Measurements on unstrained Ni2Si (Pnma) find a volume of 10.87 Å³/atom (diffraction). Calculations on Ni2Si (Pnma) (-0.75% biaxial strain in the (100) plane) with PET-MAD-S 1.6 (machine-learned potential) yield an average volume per atom of 10.5 Å3/atom.
With LDA, we obtain for Fe5Ni6Pd (Cmmm, #65) a calculated band gap of 0.00 eV.
Calculations on ordered WVS0.5Te3.5 (P3m1, #156) with v2-sregTM yield a magnetic moment per atom of 0.17 Bohr magnetons per atom.
Calculations on RbVN2 (Fd-3m) with PET-MAD-S 1.6 (machine-learned potential) yield a formation enthalpy of -0.98 eV per atom.